| Crystal | Symmetry | System | Method | Remark | Result | measured |
|---|---|---|---|---|---|---|
| rhombohedral CdCs$_{2}$O$_{6}$Se$_{2}$ | R$\bar{3}$m, no. 166 | - | LDA | - | CBM effective mass 0.62 m₀ | - |
| Ba2TiTaO6 | P4/mmm | - | PET-OMat-S (machine-learned potential) | - | bulk modulus 158 GPa | - |
| InGaAlSb3 | P3m1 | +0.75% uniaxial strain along [1-100] | PBEsol | - | volume 31 Å^3/atom | - |
| hexagonal C$_{2}$SiZr | P6$_{3}$mc, no. 186 | - | PET-MAD-S 1.6 (machine-learned potential) | - | volume 13 Å^3/atom | - |
| hexagonal Si$_{3}$V$_{5}$ | - | - | LAK | - | N(E) within ~0.4 eV of E$_{F}$ 0.641 states/eV per atom; spin polarisation in the vicinity of the Fermi level 5.08 %; largest on-site spin moment 0.742 μB | - |
| monoclinic Fe$_{5}$O$_{8}$Sb | C2, no. 5 | - | PBE+U | - | formation energy per atom -1.7 eV/atom | - |
| cubic CoFeMnSn | F$\bar{4}$3m, no. 216 | - | r²SCAN | - | net magnetization 1.5 μB per atom | saturation moment per atom 1.025 μB (5 K, SQUID-VSM magnetometry) |
| monoclinic Co$_{3}$Fe$_{3}$Ni$_{5}$Pt | Pm, no. 6 | -2.4% uniaxial strain parallel to [001] | PBEsol | - | volume 11 Å^3/atom | - |
| tetragonal Cu$_{5}$Ni$_{4}$Pt | P4/mmm, no. 123 | - | MACE-MPA-0 (machine-learned potential) | - | volume 12 Å^3/atom | - |
| tetragonal ordered Mn$_{3}$Sn$_{0.5}$Ge$_{0.5}$ | P4/mmm, no. 123 | +1.5% uniaxial strain parallel to [100] | PBE | not the ground state | net magnetization 1.6 μB per atom | - |
| AlNaO$_{6}$Si$_{2}$ jadeite | - | - | PBEsol | - | average distance from the Al site to its 6 nearest neighbors 1.937 Å | - |
| trigonal SeTeW | P$\bar{3}$m1, no. 164 | P$\bar{3}$m1 configuration, 25% heteroatomic pairs | PET-OMat-S+D3(BJ) (machine-learned potential) | - | volume 22 Å^3/atom | - |
| orthorhombic BPt$_{3}$ | Pnma, no. 62 | - | SCAN | doubtful: it includes the strain energy of another functional's geometry | formation energy per atom -0.2 eV/atom | - |
| AgAsO3 | C2/c | +3.6% shear strain between [100] and [010] | PBE0@PBE | - | theoretical E$_{g}$ 3.0 eV | - |
| trigonal CGe$_{2}$NbSi$_{2}$ | P3m1, no. 156 | - | PET-MAD-S 1.6 (machine-learned potential) | without LO-TO splitting | highest phonon wavenumber at q = 0 (without LO–TO splitting) 754 cm-1 | - |
| CsAgO | I4/mmm | at 6 GPa | r2SCAN+rVV10 | - | theoretical E$_{g}$ 1.4 eV | - |
| rhombohedral ordered CoSi$_{0.25}$Ge$_{0.75}$ | R3, no. 146 | +1% isotropic strain within the (0001) plane | MACE-MPA-0 (machine-learned potential) | - | volume 12 Å^3/atom | - |
| orthorhombic O$_{4}$TiW | Cmmm, no. 65 | +0.5% uniaxial strain parallel to [001] | MACE-MPA-0 (machine-learned potential) | doubtful: it relaxed to a cell whose proportions differ from the given one's by over 8% | volume 12 Å^3/atom | - |
| monoclinic InNiSn | Cm, no. 8 | - | PET-OMat-S (machine-learned potential) | - | polycrystalline shear modulus in the Voigt-Reuss-Hill approximation 33.98 GPa; VRH-averaged elastic modulus E 89.21 GPa; VRH Poisson's ratio 0.313; polycrystalline longitudinal sound velocity 3.948 km s⁻¹; isotropic aggregate V$_{S}$ 2.061 km s⁻¹; Debye temperature from elastic constants 252.0 K | - |
| monoclinic GeNi$_{2}$Pt$_{2}$Si$_{3}$ | Pm, no. 6 | - | PET-OMat-S (machine-learned potential) | - | lowest q = 0 optical phonon frequency ν$_{opt}$ (minus sign if imaginary) 62.82 cm-1 | - |
| monoclinic GeMgN$_{2}$ | P2$_{1}$/c, no. 14 | +1% isotropic strain within the (010) plane | revTPSS | - | volume 12 Å^3/atom | - |
| orthorhombic MoSi$_{6}$W$_{2}$ | C222, no. 21 | +1% isotropic strain within the (001) plane | PET-OMAD-S (machine-learned potential) | - | volume 13 Å^3/atom | - |
| PdFe | Pm-3m | on the lattice of CoFe | PBE | - | N(E) within ~0.2 eV of E$_{F}$ 1.274 states/eV per atom; mean Fermi velocity ⟨v$_{F}$⟩ 3.159 10⁵ m/s; spin polarisation in the vicinity of the Fermi level -82.44 %; largest on-site spin moment 2.807 μB | unstrained PdFe (CuAuI type, P4/mmm): ordered moment 2.85 μB (for Fe) |
| trigonal AlGaNP | P3m1, no. 156 | - | PET-OMat-S (machine-learned potential) | - | polycrystalline shear modulus in the Voigt-Reuss-Hill approximation 51.50 GPa; VRH-averaged elastic modulus E 131.8 GPa; C$_{11}$ 158.5 GPa; C$_{12}$ 55.71 GPa; C$_{13}$ 64.41 GPa; C$_{33}$ 227.6 GPa | - |
| monoclinic ordered Ga$_{0.5}$Al$_{0.5}$Sb | C2/m, no. 12 | - | LDA | - | lowest q = 0 optical phonon frequency ν$_{opt}$ (minus sign if imaginary) 42.84 cm-1 | - |
| trigonal CdGa$_{5}$Li$_{6}$ | P3m1, no. 156 | - | PBEsol | doubtful | mean nearest-neighbour distance 2.682 Å | - |
| monoclinic Br$_{6}$PbRb$_{2}$Sr | P2$_{1}$/c, no. 14 | -1.2% uniaxial strain parallel to [100] | LDA | - | m$_{h}$* (harmonic average over directions) 0.500 m₀ | - |
| L10 AuCu | P4/mmm, no. 123 | - | PBEsol | - | ρ × λ parallel to the c axis 8.643 10⁻¹⁶ Ω m² | - |
| γ-GaSe | R3m | -1.5% biaxial strain in the (0001) plane | PBE+D3(BJ) | doubtful | static dielectric constant κ 10 | unstrained GaSe (ε, P-6m2): static permittivity 9.54 (in the basal plane, infrared reflectivity) |
| trigonal CaMoO$_{6}$Sn | P312, no. 149 | - | PBEsol | - | static dielectric constant κ 25 | - |
| tetragonal FeMnNi$_{2}$ | P4/mmm, no. 123 | -3% isotropic strain within the (001) plane | r²SCAN | - | net magnetization 0.0 μB per atom | - |
| Cd2MgZnTe4 | Aem2 | - | PBE | - | volume 34 Å^3/atom | - |